Simulation summary

[r²SCAN] Rb2Cr2Ni2O7 (space group P-31m): maximum site-projected spin moment = 1.840 μ_B
[r²SCAN] La2TlCoO6 (space group P2_1/c): maximum site-projected spin moment = 3.000 μ_B
[r²SCAN] Ru3Ge (space group Pm-3m) (remark: doubtful): maximum site-projected spin moment = 0.868 μ_B
[GGA-PBE] Hf2Ni3Si (space group P63/mmc): maximum site-projected spin moment = 0.000 μ_B
[PBE+U] La3NiSnO8 (space group Cmcm): maximum site-projected spin moment = 1.500 μ_B
[GGA-PBE] Ag2CoSb (space group Fm-3m), fixed Ag2CoAl cell (remark: doubtful): maximum site-projected spin moment = 0.991 μ_B
[GGA-PBEsol] CaMnAsBi (space group I4/mmm), (001)-plane biaxial strain: +3%: maximum site-projected spin moment = 3.522 μ_B
[WC] FePS3, atomically thin sheet: maximum site-projected spin moment = 2.609 μ_B
[DFT-LDA] H2PbFe2As2O10 (space group C2/m), ferromagnetic configuration: maximum site-projected spin moment = 4.169 μ_B
[PBE+U] Gd8CoGa3 (space group P6_3mc): maximum site-projected spin moment = 7.020 μ_B
[HSE] Fe2PO5 (space group Imma): maximum site-projected spin moment = 3.988 μ_B [expt.: Fe2PO5 (Pnma): ordered moment 4.22 μB (for Fe, the larger of two iron sites, at 12.1 K)]
[GGA-PBEsol] CdMn2ZnTe4 (space group Cm), -1% biaxial strain in the (001) plane: maximum site-projected spin moment = 4.244 μ_B, ΔE vs. the undeformed cell = 1.198 meV atom⁻¹, average of the two in-plane principal stresses (tension taken as positive) = -0.512 GPa
[HSE] Cd3MnS4 (space group Pmm2): maximum site-projected spin moment = 4.301 μ_B
[GGA-PBE] Co8Au2Zn3 (space group I-43m): maximum site-projected spin moment = 1.690 μ_B
[PBE+U] GdYMnSe4 (space group P2_1): maximum site-projected spin moment = 6.890 μ_B
[PBE+U] YVF7 (space group P2_1/m): maximum site-projected spin moment = 0.990 μ_B
[PBE+U] PrBi2O4Cl (space group P4/mmm): maximum site-projected spin moment = 1.906 μ_B
[GGA-PBE] HfFePd (space group P-62c): maximum site-projected spin moment = 2.520 μ_B
[r²SCAN] PbMn3O7 (space group P21/m): maximum site-projected spin moment = 3.130 μ_B
[PBE+U] AgCrS2 (space group R3m), (0001)-plane biaxial strain: +2%: maximum site-projected spin moment = 3.325 μ_B, ΔE vs. the undeformed cell = 5.038 meV atom⁻¹, average of the two in-plane principal stresses (tension taken as positive) = 2.136 GPa [expt.: unstrained AgCrS2 (R3m): ordered moment 2.66 μB (for Cr, 1.5 K, neutron powder diffraction)]
[PBE+U] pyrophanite (MnTiO3): maximum site-projected spin moment = 4.588 μ_B [expt.: ordered moment 4.529 μB (for Mn, 5 K, neutron powder diffraction)]
[revPBE+U] CdCl2-type CoCl2: maximum site-projected spin moment = 2.719 μ_B [expt.: ordered moment 3.1 μB (rhombohedral, for Co, neutron diffraction)]
[r²SCAN] Rb4MnO4 (space group P-1): maximum site-projected spin moment = 2.700 μ_B
[r²SCAN] NaMnTi3O8 (space group Cm): maximum site-projected spin moment = 3.710 μ_B
[DFT-LDA] Pb2CuTeO6 (space group I4/m), (001)-plane biaxial strain: +2%: maximum site-projected spin moment = 0.000 μ_B
[GGA-PBEsol] CdMnSeTe (space group Cm), (001)-plane biaxial strain: -1.5%: maximum site-projected spin moment = 4.301 μ_B, ΔE vs. the undeformed cell = 2.829 meV atom⁻¹, average of the two in-plane principal stresses (tension taken as positive) = -1.013 GPa
[DFT-LDA] MnP2O7 (space group P6_3/m), ferromagnetic configuration: maximum site-projected spin moment = 2.814 μ_B
[GGA-PBE] Pd4FePt3 (space group I4/mmm): maximum site-projected spin moment = 3.309 μ_B
[GGA-PBE] Zr2MnGeSi3 (space group Cmcm): maximum site-projected spin moment = 2.260 μ_B
[GGA-PBE] EuBi2O4Br (space group P4/mmm), (001)-plane biaxial strain: +2.4%: maximum site-projected spin moment = 6.018 μ_B, ΔE vs. the undeformed cell = 12.04 meV atom⁻¹, average of the two in-plane principal stresses (tension taken as positive) = 4.428 GPa
[HSE] FeCl2, atomically thin sheet, fixed MgCl2 cell (remark: doubtful: the run may have ended in a false, metastable or unconverged electronic or spin state): maximum site-projected spin moment = 3.670 μ_B
[PBE+U] Eu10RuAu3 (space group P63/mmc): maximum site-projected spin moment = 6.850 μ_B